Simulation summary

(010)-oriented beta-Ag₂Te surface (P2₁/c), 8.8 Å thin film
functional: r²SCAN+D4
ionization potential: 4.9 eV

(112̄0)-oriented Pb1 S1 Se1 Sn1 surface (R3m), 8.4 Å thin film
functional: DFT (r2SCAN)
remark: doubtful: it includes the strain energy of another functional's geometry
specific surface energy: 0.2 J/m2

D022 NbAl₃
functional: DFT (LDA)
atomic volume: 15 Å³ per atom

ordered In₀.₅Ga₀.₅S (R3m)
functional: PET-MAD-S 1.6+D3(BJ) (machine-learned potential)
bulk elastic modulus: 35 GPa

willemite-II Si₃N₄, O_N center, substituted fraction x = 1/16
functional: MS2
calculated largest spacing between adjacent energy levels near the Fermi level: 3.907 eV
calculated HOMO-LUMO gap: 0.000 eV
experiment: undoped Si3N4 (amorphous): band gap = 5.0 eV (approximate value)

TaWMo2 (Fm-3m)
functional: DFT (PBE)
average DOS within approximately ±0.2 eV of the Fermi level: 0.456 states/eV per atom
average vF: 7.283 10⁵ m/s

As1 Ga5 In3 P6 Sb1 (Cm)
functional: AM05
enthalpy of mixing ΔH_mix from the Cm end members In₈P₆AsSb and Ga₈P₆AsSb: 20.68 meV per atom

Mo5 W1 (P4/mmm)
functional: PET-OMAD-S (machine-learned potential)
atomic volume: 15 Å³ per atom

In1 Lu2 Pd2 (P4/mbm)
functional: DFT (PBEsol)
atomic volume: 20 Å³ per atom

K1 Na1 O3 Ti1 (C2/c), neutral V_Na center, 36-atom host supercell
functional: DFT (PBEsol)
avg. 1NN radial relaxation around the defect (+ outward, − inward): 0.064 Å
largest atomic shift in the host crystal: 0.262 Å

(001)-oriented Ca1 Mo1 O4 surface (I4₁/a), 5.5 Å thin film
functional: DFT (PBE)
ionization potential: 7.1 eV

CrO2, (001) film, about 7 Å thick, with S for the outermost O
functional: r²SCAN+rVV10
workfunction: 5.8 eV

S3 Zr1 (P2₁/m), Br_S center (site 3 of 3), doped at 1 in 24, biaxially strained by +2% in the (001) plane
functional: DFT (LDA)
remark: doubtful
total spin moment per cell: 0.333 μ_B
highest spin moment of any atom: 0.173 μ_B

Cu3 Nb1 S1 Se3 (R3m), neutral V_S center, 32-atom simulation cell, with respect to the elemental phases
functional: DFT (PBE)
E_f: 3.8 eV

NaLiCl2 (R-3m), (11-20) surface, 11.3 Å film
functional: PBE+D3(BJ)
calculated minimum direct energy gap: 4.717 eV

ordered W₀.₅Mo₀.₅S₂ (C2/m)
functional: TPSS
remark: doubtful: it includes the strain energy of another functional's geometry
formation energy per atom: -0.8 eV atom⁻¹

B1 C1 La1 (I4mm), Ca_La center, substituted fraction x = 1/8
functional: DFT (r2SCAN)
lattice parameter along the a axis: 4.056 Å
lattice parameter c: 6.841 Å
avg. dopant–NN distance (10 neighbors): 2.922 Å
per-atom volume change ΔV/V0: -1.431 %

rutile TiO2 (P42/mnm), (100) surface, 13.9 Å film
functional: DFT (r2SCAN)
remark: doubtful: it includes the strain energy of another functional's geometry
specific surface energy: 0.9 J/m2
experiment: TiO2 (rutile, P42/mnm): mean surface energy = 2.2 J/m² (anhydrous surface)

tetragonal YOCl (P4/nmm)
functional: DFT (PBE)
lattice parameter along the a axis: 3.909 Å
lattice parameter c: 6.757 Å
D_calc: 4.515 g/cc
mean nearest-neighbor separation: 2.531 Å
closest atom–atom distance: 2.251 Å
experiment: a = 3.908, c = 6.605 Å

Ba1 O6 Sr1 Zr2 (R3m)
functional: PBEsol+U
directional harmonic mean hole mass ⟨1/mh*⟩⁻¹: 1.242 m_e

Cr1 Se2 V1 (P3̄m1)
functional: DFT (PBEsol)
remark: not the ground state
atomic volume: 17 Å³ per atom

(100)-oriented C1 N1 Nb2 surface (Imm2), 4.5 Å thin film
functional: DFT (r2SCAN)
workfunction: 3.9 eV

(100)-oriented Ag3 In1 surface (C2/m), 5.0 Å thin film
functional: optB88-vdW
remark: doubtful: it includes the strain energy of another functional's geometry
specific surface energy: 0.9 J/m2

Bi1 Sb1 Te3, neutral V_Te center (next to 2 Bi and 1 Sb) in a sheet, 20-atom host supercell
functional: hybrid DFT (HSE06)
remark: doubtful
E_vac − E_CBM: 4.3 eV